Experiment gives ZnMoO4 (P-1) a volume of 14.27 Å³/atom (diffraction).
Q: What does r2SCAN+U give for ZnMoO4 [I-4]?
A: The average volume per atom is 25.1 Å³/atom.

In the lab, CsFeS2 (Immm) shows a volume of 28.79 Å³/atom (diffraction).
Task: estimate the r2SCAN+rVV10 result for CsFeS2 [Immm, No. 71].
Answer: average volume per atom 28.3 Å³/atom

Q: What does r2SCAN+rVV10 give for Tl2Cu2PdO4 [I4/mmm, No. 139]?
A: The average volume per atom is 16.9 Å³/atom.

Task: estimate the r2SCANh result for lithium aluminum disulfide [R-3m, No. 166].
Answer: average volume per atom 15.8 Å³/atom

Q: What does r2SCAN meta-GGA give for NiTiS3 [C2/m, No. 12]?
A: The average volume per atom is 17.2 Å³/atom.

Task: estimate the r2SCAN+rVV10 result for europium diselenide [Fddd, No. 70].
Answer: average volume per atom 26.7 Å³/atom

Measurements on Eu3Pt7B2 (R-3m) find a volume of 16.95 Å³/atom (293 K, diffraction).
Q: What does DFT (PBE) give for Eu3Pt7B2 [R-3m, No. 166]?
A: The average volume per atom is 17.3 Å³/atom.

Measurements on NdAu2In (Fm-3m) find a volume of 21.71 Å³/atom (diffraction).
Task: estimate the r2SCAN+rVV10 result for NdAu2In [Fm-3m, No. 225].
Answer: average volume per atom 21.9 Å³/atom